At the r²SCAN level, Na2PdH4 (I4/mmm) shows a theoretical band gap of 2.53 eV.

At the HSE06 level, Ag₂HgSiTeS₃ (Cm) shows a theoretical band gap of 1.10 eV.

According to HSE06, Lu₂NiRhO₆ (P2₁/c) has a theoretical band gap of 1.23 eV.

At the r2SCAN+rVV10 level, PdSeS (P2₁2₁2₁) shows a theoretical band gap of 0.13 eV. When PdSeS (alloy, Pbca) is measured, the band gap is 0.65 eV.

At the HSE06 level, NaTl3F6 (Fm-3m) shows a theoretical band gap of 4.87 eV.

At the HSE06 level, Cs₄Co₃F₁₀ (Cmce) shows a theoretical band gap of 4.98 eV.

At the HSE06 level, Cu₃PSe₃S (Cm) shows a theoretical band gap of 1.48 eV.

According to HSE06, Ga2GeSe (I-42d) has a theoretical band gap of 1.05 eV.

According to GW (G0W0@HSE06), Ca₃BN₃ (P4/mmm) has a theoretical band gap of 1.86 eV.

According to HSE06, delafossite AgInO₂ has a theoretical band gap of 1.62 eV. Experiment gives it a band gap of 2.05 eV (3-layer polytype, powder, diffuse reflectance).

According to HSE06, MgAl₂SiN₄ (Pc) has a theoretical band gap of 5.42 eV.

According to an optimally tuned hybrid with spin-orbit coupling, orthorhombic CaHfO₃ (Pnma) has a theoretical band gap of 6.98 eV.

According to G0W0 with spin-orbit coupling, KCdAs (P4/nmm) has a theoretical band gap of 0.94 eV.

At the HSE06 level, SrAl₂As₂O₇ (R3̄) shows a theoretical band gap of 5.68 eV.

At the r²SCAN level, AgCuCdSiSe₄ (I4̄) shows a theoretical band gap of 0.66 eV.

According to HSE06, SbSe₂ (C2/m) has a theoretical band gap of 1.19 eV.